Within PBE+D3(BJ), VSnS4 [C2/m] is found to have an a of 12.49 angstrom, a b-axis lattice constant of 3.449 angstrom, a lattice parameter c of 6.264 angstrom, a crystal density of 4.226 g/cc, an average distance from each atom to its closest neighbor of 2.407 angstrom and a conventional unit-cell parameter β of 119.8 degrees. Within PBEsol, TaLaO4 [Cmc21] is found to have an a of 3.941 angstrom, a b-axis lattice constant of 14.66 angstrom, a lattice parameter c of 5.602 angstrom, a crystal density of 7.875 g/cc, an average distance from each atom to its closest neighbor of 2.018 angstrom and a Ta–neighbour distance averaged over the 6 closest atoms of 1.984 angstrom. In the lab, it shows a = 3.946, b = 14.706, c = 5.664 Å (diffraction, on the paper's own axes). TiS2 [P-3m1] was studied in PBE+D3(BJ), where its a equals 3.357 angstrom and its lattice parameter c equals 5.517 angstrom. Experiment gives it a = 3.4, c = 5.69 Å (CdI2 type). Within r²SCAN+rVV10, MoO3-II [P21/m] is found to have an a of 3.906 angstrom, a b-axis lattice constant of 3.677 angstrom and a lattice parameter c of 7.072 angstrom. In the lab, it shows a = 3.954, b = 3.687, c = 7.095 Å (on the paper's own axes). Within PBE, LiPtSc2 [Fm-3m] is found to have an a of 6.605 angstrom, a crystal density of 6.730 g/cc, an average distance from each atom to its closest neighbor of 2.860 angstrom and a minimum interatomic distance of 2.860 angstrom. Within PBEsol, CrCuS2 [R3m] is found to have an a of 3.462 angstrom and a lattice parameter c of 18.12 angstrom. When it is measured, a = 3.48, c = 18.689 Å (layered rhombohedral, ordered, hexagonal setting, powder X-ray diffraction). Within PBE, a substitutional P impurity at the Se site (next to 1 Cd and 3 Zn) in ordered Cd0.25Zn0.75S0.5Se0.5 [P3m1] (12.5% P doping) is found to have an a of 4.005 angstrom, a lattice parameter c of 13.29 angstrom, a mean dopant–neighbour distance over the 4 closest atoms of 2.390 angstrom and an atomic volume change ΔΩ/Ω_0 of -1.040 %. A substitutional Br impurity at the Cl site in NaCl (sublattice concentration 1/16) was studied in r2SCAN, where its a equals 5.608 angstrom, its mean dopant–neighbour distance over the 6 closest atoms equals 2.868 angstrom and its atomic volume change ΔΩ/Ω_0 equals 1.224 %. Within PBE, AlSc2N3 [P-3m1] is found to have an a of 3.101 angstrom, a lattice parameter c of 7.542 angstrom, a crystal density of 4.202 g/cc, an average distance from each atom to its closest neighbor of 2.171 angstrom and a minimum interatomic distance of 2.119 angstrom. Within PBEsol, marcasite RuP2 is found to have an a of 5.103 angstrom, a b-axis lattice constant of 5.869 angstrom, a lattice parameter c of 2.862 angstrom, a crystal density of 6.317 g/cc, an average distance from each atom to its closest neighbor of 2.271 angstrom and a Ru–neighbour distance averaged over the 6 closest atoms of 2.353 angstrom. In experiments on RuP2 (Pnnm), a = 5.117, b = 5.891, c = 2.871 Å (diffraction, on the paper's own axes) and the density is 6.256 g/cm³ (loellingite, 298 K). Within PBEsol, a substitutional Ru impurity at the Co site in AlCo [R-3m] (sublattice concentration 1/16) is found to have an a of 2.688 angstrom, a lattice parameter c of 11.55 angstrom, a mean dopant–neighbour distance over the 12 closest atoms of 2.608 angstrom and an atomic volume change ΔΩ/Ω_0 of 0.901 %. Sn substituting for P in zinc-blende GaP [F-43m] (1 in 16) was studied in PBEsol, where its a equals 5.476 angstrom, its mean dopant–neighbour distance over the 4 closest atoms equals 2.538 angstrom and its atomic volume change ΔΩ/Ω_0 equals 2.308 %. Within PBEsol, Co on a lattice site in Mo (sublattice concentration 1/32) is found to have an a of 3.119 angstrom, a mean dopant–neighbour distance over the 8 closest atoms of 2.703 angstrom and an atomic volume change ΔΩ/Ω_0 of -0.842 %. Within PBEsol, hexagonal NiCsF3 [P63/mmc] is found to have an a of 6.159 angstrom and a lattice parameter c of 5.202 angstrom. In experiments on it, a = 6.21 Å. BiLi3 [P63/mmc] was studied in PBEsol, where its a equals 4.763 angstrom and its lattice parameter c equals 8.463 angstrom. A substitutional Zn impurity at the Ga site in CuAu-type GaCuSe2 (sublattice concentration 1/8) was studied in PBEsol, where its a equals 3.915 angstrom, its lattice parameter c equals 5.582 angstrom, its mean dopant–neighbour distance over the 4 closest atoms equals 2.440 angstrom and its atomic volume change ΔΩ/Ω_0 equals -0.431 %.